We ran MACE-MPA-0 (machine-learned potential) on a neutral Fe-on-Hf antisite (8-fold site) in Hf4FeZn3 (P4/mmm) (32-atom cell, from the pure elements) and found that its formation energy is 1.07 eV.
We ran r²SCAN on the point defect Ge_Sb in Mn₂Sb₂Sr (#164) (site fraction 1/12) and found that its substitution energy E_sub is 0.98 eV.
When the neutral point defect Znᵢ in ordered Ba₀.₅Sr₀.₅Zn (#160) (28-atom host supercell, chemical potentials taken from the elemental phases) is calculated with optPBE-vdW (remark: doubtful: it includes the strain energy of another functional's geometry), the formation energy is -0.22 eV.
When BCo (#63) is calculated with r²SCAN, the volume per atom is 7.6 Å³ per atom. In the lab, BCo (Pnma) shows a volume of 7.86 Å³/atom (diffraction).